First-principles data

WMoO6 (space group P21), -3% biaxial strain in the (001) plane by r2SCAN → computed energy gap 1.6 eV
MgCdSn2O6 (space group R3), +0.75% biaxial strain in the (11-20) plane by PBE → cell volume per atom 13 Å3/atom
PdNi6CuIn4 (space group Pmm2) by PW91 → density of states within about 0.4 eV of the Fermi energy 0.724 states/eV per atom
rutile SnO2 (space group P42/mnm), started as Pnnm by rigid-ion Morse (force field) → cell volume per atom 12 Å3/atom [experiment: volume = 11.91 Å³/atom (diffraction)]
NaCuVO4 (space group Cmcm) by PET-OMat-S (machine-learned potential) (remark: without LO-TO splitting) → highest Γ-point phonon frequency 846 cm^-1
SiSSe (space group P3m1) by PBE+D3(BJ) → softest optical mode frequency at q = 0 (negative if unstable) 177.8 cm^-1, ε_∞ (isotropic average) 8.631
antiperovskite Sc3BPb by LDA → polycrystalline shear modulus in the Voigt-Reuss-Hill approximation 74.65 GPa, Young's modulus (Voigt–Reuss–Hill average) 175.1 GPa, elastic stiffness coefficient c11 210.6 GPa, elastic stiffness coefficient c12 28.51 GPa, elastic stiffness coefficient c44 65.36 GPa, Voigt-Reuss-Hill Poisson ratio ν_VRH 0.173
alpha-quartz SiO2, -1.2% biaxial strain in the (0001) plane by HSE06@PBE → computed minimum direct band gap 8.018 eV [experiment: unstrained SiO2 (P42/mnm): optical gap = 8.75 eV (single crystal, 290 K, optical absorption threshold)]